First-principles data

crystal & space group & case & theory & calculated E$_g$ [eV] & expt. \\
\hline
Hf$_2$ZrN$_2$ & R$\bar{3}$m & +2.4% equibiaxial strain in (10$\bar{1}$0) & DFT (PBEsol) & 0.00 & - \\
Zr$_7$C$_3$N$_4$ & C2/m & +1.6% (001) biaxial strain, out-of-plane dimension fixed & DFT (PBEsol) & 0.00 & - \\
zirconium germanate & I$\bar{4}$m2 & under 4 GPa pressure & HSE06@PBE & 4.84 & - \\
ScTaN$_2$ & P6$_3$/mmc & +1.5% shear deformation between [11$\bar{2}$0] and [0001] & DFT (PBE) & 0.00 & - \\
CuGaW2O8 & C2/c & -2% biaxial strain in the (100) plane & PBE0 & 2.44 & - \\
magnesium germanium nitride & R$\bar{3}$m & with the lattice vectors of MgSnN$_2$ & PBE0@PBE & 2.56 & MgGeN2 (Pna21): band gap 4.28 eV (film, optical transmittance) \\
ZnPbO$_2$ & P4mm & - & DFT (LDA) & 1.46 & - \\
CdZnSe2 & P3m1 & - & PBE0 & 2.20 & CdZnSe2 (alloy, F-43m): band gap 2.1 eV (experimental value quoted from Adachi's 2009 compilation) \\
KAuRe$_2$O$_8$ & I$\bar{4}$ & - & hybrid DFT (HSE06) & 2.81 & - \\
NaHF2 & R-3m & -2.4% uniaxial strain along [0001] & HSE06@PBE & 9.01 & - \\
CoPt$_2$NiGe$_4$ & Pm & +1.6% [100] uniaxial strain & DFT (r2SCAN) & 0.00 & - \\
ScTi$_4$TaGa$_8$ & C2/m & under uniaxial strain of -3% in the [001] direction, other dimensions fixed & WC & 0.00 & - \\
Ta$_4$VCN$_4$ & Cm & +1.5% [001] uniaxial strain & DFT (PBE) & 0.00 & - \\
Ti$_2$IrPtSi$_4$ & Pm & +1.5% shear deformation between [010] and [100] & r²SCAN+D3(BJ)-ATM & 0.00 & - \\
ordered Cd$_{0.375}$Zn$_{0.625}$S & P3m1 & - & HSE06@PBE & 2.32 & - \\
In$_3$BN$_4$ & P3m1 & - & r²SCAN+rVV10 & 0.39 & - \\
Ni$_3$CoN & R3m & - & revTPSS & 0.00 & - \\
rutile (titanium dioxide) & - & +2.4% (100) biaxial strain, out-of-plane dimension fixed & r²SCAN0 & 4.29 & unstrained TiO2 (rutile, P42/mnm): band gap 3.03 eV \\
Sn2Ge2Se3Te3 & Cm & on the lattice of Pb2Ge2Se3Te3 & DFT (PBE) & 0.00 & - \\
HgMgSeTe & R3m & - & rSCAN & 0.71 & - \\
LiErSe2 & R-3m & - & DFT (PBEsol) & 0.00 & - \\
Ti$_2$Sn$_2$S$_7$Se & P3m1 & +1.2% [1$\bar{1}$00] uniaxial strain & DFT (LDA) & 0.00 & - \\
aluminum chloride & - & two-dimensional crystal & DFT (LDA) & 5.45 & - \\
NbW$_2$ReTe$_8$ & Pmm2 & - & HSEsol & 0.96 & - \\